Computed values

* CdCoCl4 (space group C2/m, No. 12), (100) biaxial strain, ε = +2.4%: rev-vdW-DF2 lattice parameter along the a axis 11.37 angstrom, cell parameter along the b axis 3.747 angstrom, lattice constant c 6.637 angstrom, theoretical density 3.755 g/cm3, mean NN distance 2.494 angstrom, smallest first-neighbour distance of cobalt 2.453 angstrom
* CdHgAsI (space group R3m, No. 160), (0001) biaxial strain, ε = -1%: LDA computed energy gap 0.00 eV
* YGaO3 (space group R3c): PBE+U m_e* 0.44 m0
* wurtzite GaP (space group P63mc, No. 186), (10-10) biaxial strain, ε = +2%: r2SCAN V/N 21.2 Å^3/atom; vs experimental value: unstrained GaP (F-43m): volume 20.24 Å³/atom (diffraction)